Simulation summary

Task: estimate the GW (G0W0@r2SCAN) result for monoclinic RbNa₂SbSeS₃ in Cm (on the lattice of CsNa2SbSeS3).
Answer: calculated smallest direct gap 4.184 eV

Q: What does HSE06 give for rhombohedral KN₃ in R3̄m?
A: The volume is 21 Å³ per atom.
In the lab, KN3 (I4/mcm) shows a volume of 16.62 Å³/atom (diffraction).